| crystal | symmetry | system | experiment | method | calculated lowest direct bandgap [eV] |
|---|---|---|---|---|---|
| Be₂SnGeP₄ | I4̄, tetragonal | -1.5% (001) biaxial strain | - | WC | 1.103 |
| Li2ZnBr4 | P-42m | - | - | DSH | 6.777 |
| Br₃F | Cmc2₁, orthorhombic | at 6 GPa | - | HSE06+D3 | 2.800 |
| AlBiCl₆ | P312, trigonal | - | - | HSE06+D3 | 4.684 |
| strontium aluminate | P2₁/m, monoclinic | - | SrAl2O4 (P21): band gap = 6.5 eV | HSE06 | 6.524 |
| ScInS₃ | P2₁/m, monoclinic | - | - | r²SCAN | 2.324 |
| Ga₄CN₂O | I4̄2m, tetragonal | using the Al₄CN₂O cell parameters | - | sX-LDA | 3.060 |
| molybdenum ditelluride | P6̄m2, hexagonal | - | MoTe2 (P63/mmc): smallest direct gap = 1.06 eV (roughly, as the A exciton's energy, at an unstated temperature, by spectroscopic ellipsometry, on exfoliated multilayer flakes) | RS-DDH | 1.417 |